First-principles data

crystal, symmetry, case, method, result, expt.
triclinic LaNbO6Te, "P-1, No. 2", -, hybrid DFT (HSE06), static permittivity 16.5, -
ScInTe2, R-3m, -, hybrid DFT (HSE06), computed band gap 0.00 eV, -
α-AlLiO2, "R-3m, No. 166", -, "PBEsol, with HSE06's band energies", "acoustic phonons' share of the electrons' resistance, to the nearest 5% 15 %; momentum relaxation time of electrons 44 fs; electron mobility from full matrix elements, along the best axis 160 cm²/(V s); size of the Seebeck coefficient with 10¹⁸ electrons per cm³, by that model 360 μV/K; electrons' density-of-states mass on HSE06's bands 0.52 mₑ; electron mobility in the basal plane, where the crystal is tetragonal, trigonal or hexagonal 160 cm²/(V s)", -
trirutile MgO6Ta2, -, -, hybrid DFT (HSE06), computed band gap 4.44 eV, "optical gap = 4.28 eV (at an unstated temperature, from the absorption edge in transmission, on a single crystal)"
orthorhombic NNd3Se3, "Pnma, No. 62", -, DFT (r2SCAN), lattice thermal conductivity along a at 300 K by the Boltzmann equation in r2SCAN 1.39 W/(m K); lattice thermal conductivity along b at 300 K by the Boltzmann equation in r2SCAN 3.02 W/(m K); lattice thermal conductivity along c at 300 K by the Boltzmann equation in r2SCAN 0.95 W/(m K); free path beyond which half of the heat is carried at 300 K by the Boltzmann equation in r2SCAN 12.6 nm; mean lattice thermal conductivity with one isotope of each element at 300 K by the Boltzmann equation in r2SCAN 1.82 W/(m K); share of the heat-carrying phonons' scattering that is by four-phonon collisions at 300 K by the Boltzmann equation in r2SCAN 6.0 %, -
Y3GaO6, R-3, no spin, DFT (r2SCAN), shear modulus 64 GPa; Young's modulus 169 GPa, -
pyrochlore Ge2Lu2O7, -, temperature: 300, r2SCAN+U, lattice thermal conductivity along c at 300 K by the Boltzmann equation in r2SCAN+U 4.17 W/(m K), -
β-MgMoO4, -, -, r2SCAN0, energy of formation -2.44 eV/atom, formation enthalpy = -329.9 kcal/mol (298 K)